First-principles data

formula	symmetry	case	experiment	theory	remark	result
CoRuF6 (cobalt ruthenium fluoride)	R-3	at 3 gigapascals	-	SevenNet-0 (machine-learned potential)	-	lowest optical phonon at the zone centre (negative if imaginary) 118.2 cm⁻¹
GaAlN2	R3m	+1.2% biaxial strain in the (0001) plane	-	TASK	-	theoretical band gap 3.7 eV
Gadox (gadolinium oxysulfide)	-	-	formation enthalpy -1744 kJ/mol (powder, average of compiled experimental values)	PBEsol	-	formation energy -3.2 eV/atom
MoSSe	P2_1/m	-	-	r2SCAN+rVV10	-	mean distance from the Mo site to its 6 nearest neighbours 2.502 Å
CsRbLi4AsP	Pmm2	-	-	PBEsol	-	electron effective mass 0.24 m_e
ScMgPd6	P4/mmm	-	-	LDA	-	density of states within about 0.2 eV of the Fermi level 0.922 states/eV per atom
pyrite-type cadmium peroxide	-	(110)-plane biaxial strain: -3.6%	-	r2SCAN	-	energy relative to the unstrained cell 16.48 meV/atom; mean in-plane stress, positive in tension -5.822 GPa
niobium-germanium	Pm-3m	-	-	HSE06	-	density of states within about 0.2 eV of the Fermi level 0.881 states/eV per atom; mean Fermi velocity 3.707 10⁵ m/s
ordered Hf0.5Zr0.5B2	P6/mmm	-	-	HSE06	-	density of states within about 0.2 eV of the Fermi level 0.076 states/eV per atom
ordered Sn0.25Si0.75	P-6m2	ε_[0001] = +0.5%, uniaxial	-	r2SCAN	without LO-TO splitting	highest zone-center phonon 463 cm-1
Y4NiCu3 intermetallic	P4/mmm	-	-	r2SCAN	-	resistivity at 300 K 23 μΩ cm
B1 calcium telluride	-	-	volume 31.93 Å³/atom (diffraction)	r2SCAN	-	volume 33 Å³/atom
Ga2SiO5	Cmcm	-	-	r2SCAN	without LO-TO splitting	highest zone-center phonon 932 cm-1
SrNiSi	P4/nmm	-	-	r2SCAN	-	volume 24 Å³/atom
SrCaAl2Si2O8F2	C2	-	-	PBEsol+D3	-	electron effective mass 0.44 m_e
LiLu2AuO2Te2	P-4m2	-	-	r2SCAN0	-	theoretical band gap 2.0 eV